[GW (G0W0 from PBE)] h-boron nitride in P63/mmc: calculated minimum vertical band gap = 4.967 eV [experiment: BN (hexagonal (layered), P63/mmc): smallest direct gap = 6.42 eV (film, 300 K, photocurrent excitation spectroscopy)]
[DFT (PBEsol)] α-cristobalite-like carbon dioxide in P41212: calculated minimum vertical band gap = 6.652 eV